First-principles data

When Co2Ni (No. 164) is calculated with r2SCAN meta-GGA, the bulk modulus is 219 GPa.
When BaLaF5 (No. 15) is calculated with r²SCAN+U, the bulk modulus is 65 GPa.
We ran r2SCAN meta-GGA on Lu6Nb2C7 (Fm-3m) and found that its bulk modulus is 164 GPa.
We ran r2SCAN meta-GGA on Ac3Ta3N8 (No. 127) and found that its bulk modulus is 193 GPa.
We ran r²SCAN+rVV10 on pyrochlore yttrium hafnate and found that its bulk modulus is 186 GPa.
When NbSn3 (No. 136) is calculated with GGA-PBEsol, the bulk modulus is 85 GPa.
Experimentally, SmNiO3 (Pnma) has a bulk modulus of 167 GPa (powder, synchrotron XRD in a diamond anvil cell). When samarium nickelate (No. 148) is calculated with r²SCAN+U, the bulk modulus is 187 GPa.
We ran r²SCAN+rVV10 on CsSc17Hf5Se24S12 (P1) and found that its bulk modulus is 51 GPa.